DFT results

HSEsol predicts that the neutral Va_Cr defect in Ti4CrN5 (No. 166) (calculated in a cell of 40 atoms) has a net spin moment of the cell of 7.204 μB and a largest spin moment on one atom of 2.351 μB. DFT-HSE06 predicts that the Ta_Nb defect (site 3 of 3) in a sheet of Nb3ReSe8 (site fraction 1/9) (remark: doubtful: the cell isn't fully relaxed) has a density of states within about 0.4 eV of the Fermi level of 0.082 states/eV per atom, a spin polarisation near the Fermi level of -11.35 %, a net spin moment of the cell of 6 μB and a largest spin moment on one atom of 0.685 μB. PBEsol+DMFT gives the Ti_Mn defect in L21 MnCo2Ge (site fraction 1/8) a largest lasting moment of a d shell in the paramagnet of 3.431 μB and a largest instantaneous moment of a d shell of 3.608 μB. r²SCAN+D3(BJ) predicts that the I_Te defect in W3MoSe6Te2 (No. 25) (site fraction 1/4) has a lattice constant a of 3.353 Å, a lattice constant b of 13.36 Å, a lattice constant c of 5.822 Å, a mean distance from the doped site to its 3 nearest neighbours of 2.750 Å and a change in volume per atom of -0.382 %. DFT (LDA) predicts that Ni6InSb (No. 123) (remark: doubtful: the average over energy may be far from the value at the Fermi level itself, and can even change the other way) has a density of states within about 0.4 eV of the Fermi level of 0.884 states/eV per atom. DFT-r2SCAN predicts that K2Ir2Te3Se (No. 8) has a formation energy of -0.66 eV per atom. DFT-r2SCAN predicts that the (10-10) surface of Mg3PtAl3Ge2 (P-62m) (11.7 Å film) has a density of states within about 0.2 eV of the Fermi level of 0.199 states/eV per atom. AM05 gives the Au_Pd defect in La2Pd2Pb (No. 127) (site fraction 1/12) (remark: doubtful: it includes the strain energy of another functional's geometry) a substitution energy of 0.02 eV. DFT-HSE06 gives the L12 CoPt3(111) surface (thickness t = 11.1 Å) a net magnetic moment of 0.81 μB per atom. DFT (LDA) gives K2Mg2AsBi (No. 99) a mean electron effective mass of 0.10 electron masses. LDA (VWN) gives Co (Fm-3m) a density of states within about 0.4 eV of the Fermi level of 1.231 states/eV per atom, a spin polarisation near the Fermi level of -58.56 % and a largest spin moment on one atom of 1.646 μB. In experiments on Co (cubic close-packed (fcc), nanocrystalline, Fm-3m), the ordered moment is 1.8 μB (film, 21.6 nm, for Co, 300 K, SQUID magnetometry). DFT (LDA) predicts that the N_C defect (site 2 of 8) in Hf3Ta4NbC8 (No. 8) (site fraction 1/24) (remark: doubtful: it includes the strain energy of another functional's geometry) has a substitution energy of -2.54 eV. optB86b-vdW gives Sn substituting for Al (site 2 of 2) in VFe4Al3 (P4/mmm) (1 in 12) (remark: doubtful) a net spin moment of the cell of 4.432 μB. GAM gives Cd3Zn2Te3Se2 (No. 8) a volume of 32.7 Å³ per atom. LAK gives the neutral B_Se defect in a sheet of BSe (supercell size: 36 atoms, chemical potential limit: B-rich) (remark: doubtful: it includes the strain energy of another functional's geometry) a formation energy of 2.55 eV. PET-OMat-S (machine-learned potential) gives the Na3HoCl6(001) surface (No. 14) (thickness t = 5.0 Å) a surface energy of 0.17 J/m². DFT-HSE06 predicts that MgPb6S7 (No. 12) has a volume of 25.6 Å³ per atom. AM05 predicts that the neutral Al_Ca defect in Ca2Rh3Al (No. 166) (calculated in a cell of 24 atoms) has a density of states within about 0.4 eV of the Fermi level of 0.673 states/eV per atom. DFT-r2SCAN gives the (100) surface of ScFe4As2 (P42/mnm) (10.4 Å film) (remark: doubtful) a work function of 4.74 eV. DFT-r2SCAN gives the Hf_Ti defect (site 1 of 2) in Ti4MoC5 (No. 166) (site fraction 1/16) a substitution energy of 0.24 eV. DFT-HSE06 predicts that the (100) surface of FrCdP (P4/nmm) (6.7 Å film) has an ionization potential of 3.45 eV. DFT-HSE06 predicts that GaAl2N3 (I-4m2) has a calculated band gap of 4.46 eV. Experimentally, GaAl2N3 (alloy, P63mc) has a band gap of 4.87 eV (film, optical transmittance and reflectance). BEEF-vdW predicts that Nb3B4 (Immm) has a density of states within about 0.2 eV of the Fermi level of 0.299 states/eV per atom. DFT-PBEsol gives the Cs_Ba defect in Ba2CaS3 (No. 164) (site fraction 1/8) a substitution energy of 3.79 eV.